crystal & symmetry & case & functional & volume [Å³/atom] & experiment \\
\hline
Al2In2P3Sb & Pmm2 & - & LDA & 24.1 & - \\
Sc2GaP & Cmcm & - & HISS & 19.4 & - \\
BaSnO3 & Cmcm & - & r2SCAN & 14.6 & BaSnO3 (Pm-3m): volume 13.87 Å³/atom (diffraction) \\
AgCuHgSnS4 & I-4 & - & r2SCAN+SOC & 22.9 & - \\
ZrAlGa2 & P4/mmm & - & r2SCAN & 17.0 & - \\
GeSbSe3 & R-3 & +1% uniaxial strain along [1-100] & rVV10 & 27.8 & - \\
Ta2CSe2 & R-3m & - & r2SCAN+D3(BJ) & 17.3 & - \\
GaBiS3 & P21/m & - & HSE06 & 24.3 & - \\
NbMnRu2 & P4/mmm & - & r2SCAN & 14.7 & - \\
Sr4N2HI & R-3m & - & PBE0+SOC & 23.3 & - \\
AlZr4InC2 & P-6m2 & - & HSE06 & 17.7 & - \\
Be2Cd2SeTe3 & Amm2 & - & r2SCAN+SOC & 26.9 & - \\
AlB2-type HfB2 & P6/mmm & +2% uniaxial strain along [1-100] & rVV10 & 10.2 & unstrained HfB2 (P6/mmm): volume 9.90 Å³/atom (diffraction) \\
InAu2Sb & Pm & +1.5% uniaxial strain along [010] & rev-vdW-DF2 & 22.7 & - \\
Pb5STe4 & R3m & - & PBEsol & 41.1 & - \\
Zr2SnS5Se & P3m1 & - & rVV10 & 23.7 & - \\